Calculated properties

Calculations on C14 YMg$_2$ with GGA-PBEsol yield a formation energy of -0.08 eV atom⁻¹. In the lab, it shows a formation enthalpy of -36.01 kJ/mol, or -0.1244 eV/atom (calorimetry).
Calculations on PtIr3Ge4 (Pm) with GGA-PBEsol yield a formation energy of -0.41 eV atom⁻¹.
With GGA-PBEsol, we obtain for Sn$_2$OF$_5$ (C2/m, monoclinic) a formation energy of -2.31 eV atom⁻¹.
Calculations on calcium difluoride (CaF$_2$) (P4$_2$/mnm, tetragonal) with PBE+D3(BJ) (remark: doubtful: it includes the strain energy of another functional's geometry) yield a formation energy of -3.94 eV atom⁻¹. In the lab, CaF2 (Fm-3m) shows a formation enthalpy of -4.2134 eV/atom.
With PET-MAD-S 1.6 (machine-learned potential), we obtain for LiAuS (P6$_3$/mmc, hexagonal) a formation energy of -0.58 eV atom⁻¹.
With r²SCAN, we obtain for Ta$_4$BC (P4/mcc, tetragonal) a formation energy of -0.40 eV atom⁻¹.
With GGA-PBEsol, we obtain for FeNiSi4 (P4/mmm) a formation energy of -0.48 eV atom⁻¹.
With PET-OMat-S (machine-learned potential), we obtain for Mg$_2$CoRhNi$_4$C$_2$ (I4/mmm, tetragonal) a formation energy of -0.18 eV atom⁻¹.